Calculated properties

With DFT (r2SCAN), we obtain for BiCoTa3 in P21/m, No. 11 (same cell size and shape as Zr3CoBi) a mean distance to the nearest neighbour of 2.616 Å and a mean distance from the Ta site to its first shell of neighbours of 2.873 Å.
Calculations on N in C2221 (at 1 GPa) with HSE06+D3 yield a calculated smallest direct gap of 9.531 eV and a median energy of the optical transitions of 13.86 eV. In the lab, N2 (Pa-3) shows an optical gap of 8.5 eV (film, 6 K, VUV absorption).